(101) Al$_3$Co$_4$Ti surface in I4/mmm
functional: r2SCAN
WF: 3.94 eV

BaZnSn in P63/mmc
functional: Meep, on r²SCAN
extinction ratio of the wire-grid polariser at a wavelength of 193 nm: 10.3 dB
WGP transmission T (λ = 193 nm): 26 %

Fe$_2$HfSi$_2$ in Pbcm
functional: r2SCAN
E$_{form}$: -0.54 eV/atom

GdScO3 in P63cm
functional: harmonic phonons (r²SCAN, with PBEsol's Born charges)
softest optical mode frequency at the Γ point (r2SCAN, negative for an unstable mode): 72 cm-1
maximum Γ-point phonon frequency ω$_{max}$ (r²SCAN, no non-analytic term correction): 701 cm-1
r2SCAN frequency of the softest cell-doubling mode (imaginary shown as negative): 48 cm-1
frequency of the most unstable phonon mode from r2SCAN (negative, or 0 if all modes are stable): 0 cm-1
ω$_{max}$ (r2SCAN): 704 cm-1
r2SCAN phonon frequency averaged over all modes: 331 cm-1
measured: GdScO3 (Pnma): highest zone-centre phonon 669 cm⁻¹ (single crystal, polarized Raman scattering at room temperature)

Ag5B3 in I4/mcm
functional: r2SCAN
rms Fermi velocity: 5.72 10⁵ m/s
plasma frequency for light polarized along a: 3.57 eV
intraband plasma frequency for b-axis polarisation: 3.57 eV
plasma frequency for light polarized along c: 2.77 eV

Bi2NiO6 in P42/mnm
functional: HSE06
remark: with a line 99% as strong at 569 cm⁻¹
strongest IR-active phonon frequency from the HSE06 hybrid functional: 419 cm-1

(010) Al$_2$ZnPd$_5$ surface in Pbam
functional: r²SCAN+rVV10
surface energy per unit area: 1.98 J/m^2

Mn$_3$O$_4$ (manganese(II,III) oxide) in I4$_1$/amd, temperature: 300
functional: Boltzmann equation in the hybrid HSE06
remark: without scattering by spins
mean phonon thermal conductivity at 300 K from Boltzmann transport with the HSE06 hybrid functional: 12.98 W m⁻¹ K⁻¹
HSE06-BTE phonon thermal conductivity at 300 K, minimised over all directions: 7.91 W m⁻¹ K⁻¹
lattice thermal conductivity anisotropy ratio κ$_{max}$/κ$_{min}$ at 300 K (BTE, HSE06): 1.96
measured: thermal conductivity 7.23 W/(m K) (ceramic, 310.9 K, bulk density 4.21 g/cm3, not fully dense)

YAgAl2 in Cmcm
functional: r2SCAN
bulk modulus B$_0$: 88 GPa

NiYSb in F-43m
functional: r2SCAN
average volume per atom: 21.1 Å^3/atom
measured: volume 20.96 Å³/atom (diffraction)

NaZn2InTe4 in I-42m, (101) surface
functional: r²SCAN+rVV10
ionisation energy: 5.15 eV

NbTa$_4$Ge$_3$ in I4/mcm
functional: r2SCAN
bulk modulus B$_0$: 206 GPa